Simulation summary

Task: estimate the r2SCAN result for Al<sub>6</sub>InAg<sub>3</sub> [No. 164].
Answer: ρ 5.728 g/cm3, avg. NN distance r<sub>NN</sub> 2.803 Å, length of lattice vector a 2.945 Å, length of lattice vector c 23.17 Å and average distance from the In site to its 12 nearest neighbors 3.083 Å

Task: estimate the MACE-MPA-0 (machine-learned potential) result for MoRuNi2 [I-4m2].
Answer: elastic stiffness constant C<sub>44</sub> 124.2 GPa, ν (Hill average) 0.332, polycrystalline longitudinal elastic wave velocity v<sub>l</sub> 5.994 km/s, aggregate shear-wave velocity V<sub>S</sub> 3.009 km/s and Debye temperature from elastic constants 429.0 K

Q: What does PBEsol give for Ag<sub>7</sub>CuBa<sub>4</sub> [No. 42]?
A: The calculated electronic band gap is 0.00 eV.

Q: What does r2SCAN give for BiBaO<sub>2</sub>Cl [No. 63] (remark: without LO-TO splitting)?
A: The highest Γ-point phonon frequency is 563 cm-1.

Q: What does PET-MAD-S 1.6 (machine-learned potential) give for Bi<sub>2</sub>NbTa [No. 25] ((010) in-plane biaxial strain of +2%, no out-of-plane cell relaxation)?
A: The lowest q = 0 optical phonon frequency ν<sub>opt</sub> (minus sign if imaginary) is 40.06 cm-1.

Experimentally, NiSi (Pnma) has a Young's modulus of 132 GPa (average for polycrystalline thin film) and a Debye temperature of 497 K (single crystal, calorimetric, T^3 term of the low-temperature specific heat).
Task: estimate the PET-OMAD-S (machine-learned potential) result for nickel monosilicide [No. 59].
Answer: VRH shear modulus G 68.22 GPa, VRH Young's modulus 181.7 GPa, ν (Hill average) 0.332, polycrystalline longitudinal elastic wave velocity v<sub>l</sub> 6.520 km/s, aggregate shear-wave velocity V<sub>S</sub> 3.272 km/s and Debye temperature from elastic constants 486.8 K

Q: What does PBEsol give for AgCu2Sn2 [P-6m2]?
A: The density of electronic states g(E) within roughly 0.2 eV on either side of the Fermi level is 0.369 states/eV per atom, the orientationally averaged unscreened plasma frequency is 6.625 eV, the in-plane Drude plasma frequency is 6.862 eV, the intraband plasma energy for polarisation parallel to the c axis is 6.122 eV, the directionally averaged resistivity–mean free path product is 10.87 10⁻¹⁶ Ω m² and the in-plane ρ<sub>0</sub> × λ (⊥ c) is 10.56 10⁻¹⁶ Ω m².

Q: What does r2SCAN+D3(BJ)-ATM give for AgScF<sub>4</sub> [No. 123]?
A: The highest zone-center phonon frequency of the computed cell is 493.5 cm-1.

Task: estimate the r2SCAN result for BeCdSSe [No. 115].
Answer: ρ 4.626 g/cm3, avg. NN distance r<sub>NN</sub> 2.301 Å, length of lattice vector a 3.814 Å, length of lattice vector c 11.47 Å and average distance from the Be site to its 4 nearest neighbors 2.228 Å

Q: What does r2SCAN give for GaYN<sub>2</sub> [No. 160] (cell parameters taken from ScGaN<sub>2</sub>)?
A: The lowest q = 0 optical phonon frequency ν<sub>opt</sub> (minus sign if imaginary) is -66.53 cm-1.

Q: What does r2SCAN give for Zn<sub>2</sub>AgAu<sub>3</sub> [No. 123]?
A: The calculated electronic band gap is 0.00 eV.

Experiment gives MgCl2 (P-3m1) a volume of 22.68 Å³/atom (diffraction).
Task: estimate the rev-vdW-DF2 result for anhydrous magnesium chloride [No. 186].
Answer: average volume per atom 22.2 Å³ per atom

Task: estimate the PET-OMat-S (machine-learned potential) result for tetragonal PdBaSiGe2 [#107] (remark: without LO-TO splitting).
Answer: highest Γ-point phonon frequency 268 cm-1

Q: What does HSE06 give for AlSnF<sub>5</sub> [No. 71]?
A: The lowest q = 0 optical phonon frequency ν<sub>opt</sub> (minus sign if imaginary) is 18.43 cm-1.

Q: What does PBEsol give for Ba2Cu2STeSe [Cm] (remark: doubtful)?
A: The hole eff. mass (directional harmonic avg.) is 0.515 mₑ.

Task: estimate the HSE06 result for AlMn<sub>2</sub>Mo [No. 225] ((001) plane strained biaxially by -4.5%) (remark: doubtful).
Answer: net magnetization 1.42 μB per atom

Q: What does r2SCAN give for Nb3Rh [Pm-3n]?
A: The compression modulus is 214 GPa.

Task: estimate the r2SCAN result for Nb<sub>2</sub>V [No. 139].
Answer: average volume per atom 16.5 Å³ per atom

Task: estimate the r2SCAN result for GePb3C3Sn [R3m] (remark: without LO-TO splitting).
Answer: highest Γ-point phonon frequency 621 cm-1

Q: What does PBEsol give for Zn<sub>3</sub>Be<sub>2</sub>Se<sub>5</sub> [No. 160]?
A: The heat of formation is -0.68 eV per atom.

Q: What does PET-OMAD-S (machine-learned potential) give for B<sub>2</sub>NP [No. 115] (pressurized to 4 GPa)?
A: The lowest q = 0 optical phonon frequency ν<sub>opt</sub> (minus sign if imaginary) is 395.0 cm-1, the lattice thermal conductivity at 300 K, averaged over x, y and z is 122.6 W/(m K), the κ<sub>lat</sub> ⊥ c at 300 K is 121.9 W/(m K), the c-axis phonon thermal conductivity κ<sub>ph</sub> at T = 300 K is 123.9 W/(m K) and the isotopically pure lattice thermal conductivity κ<sub>pure</sub> at 300 K, averaged over x, y and z is 129.6 W/(m K).

Q: What does HSE06+D3(BJ) give for AcF<sub>2</sub>I [No. 164] ([1-100] axis strained uniaxially by -0.8%)?
A: The average volume per atom is 23.2 Å³ per atom.

Task: estimate the PET-OMAD-S (machine-learned potential) result for Ni<sub>2</sub>Sc<sub>2</sub>Ge [No. 71] ((010) plane strained biaxially by +3%).
Answer: strain energy per atom 16.59 meV/atom and direction-averaged in-plane stress σ<sub>ip</sub> (positive for tension) 5.667 GPa

Q: What does HSE06 give for Co<sub>2</sub>LaB<sub>2</sub> [No. 139] ((001) plane strained biaxially by -2%) (remark: without LO-TO splitting)?
A: The highest Γ-point phonon frequency is 642 cm-1.

In the lab, unstrained SnCdCu2Te4 (I-42m) shows a highest zone-centre phonon of 196 cm⁻¹ (powder, Raman).
Task: estimate the r2SCAN result for SnCdCu<sub>2</sub>Te<sub>4</sub> [No. 121] ([100] axis strained uniaxially by +2.25%) (remark: without LO-TO splitting).
Answer: highest Γ-point phonon frequency 185 cm-1

As measured, V3B2 (P4/mbm) has a resistivity of 19 μΩ cm.
Task: estimate the PBEsol result for V<sub>3</sub>B<sub>2</sub> [No. 127].
Answer: intrinsic resistivity at 300 K 9.1 μΩ-cm

Q: What does HISS give for MgTi<sub>2</sub>CSn [No. 123]?
A: The density of electronic states g(E) within roughly 0.4 eV on either side of the Fermi level is 0.435 states/eV per atom and the highest zone-center phonon frequency of the computed cell is 658.3 cm-1.

Q: What does r2SCAN+D3(BJ) give for CuNiC<sub>4</sub>N<sub>4</sub> [No. 63] (remark: doubtful)?
A: The hole eff. mass (directional harmonic avg.) is 3.201 mₑ.

Q: What does rVV10 give for MoSTe [No. 12] (cell parameters taken from HfSTe)?
A: The net magnetization is 0.52 μB per atom.

Task: estimate the TM result for lithium hexafluoroplumbate(IV) [No. 162].
Answer: heat of formation -2.52 eV per atom

Task: estimate the HSE06 result for Sn<sub>2</sub>Ag<sub>2</sub>LaBa [No. 164].
Answer: calculated electronic band gap 0.00 eV

Task: estimate the r2SCAN result for BeZnSeTe [Pmm2] (+2.4% uniaxial strain along [001]).
Answer: length of lattice vector a 3.948 Å, lattice parameter b 3.979 Å, length of lattice vector c 5.821 Å, ρ 5.103 g/cm3, avg. NN distance r<sub>NN</sub> 2.391 Å and d<sub>min</sub>(Te–first shell) 2.449 Å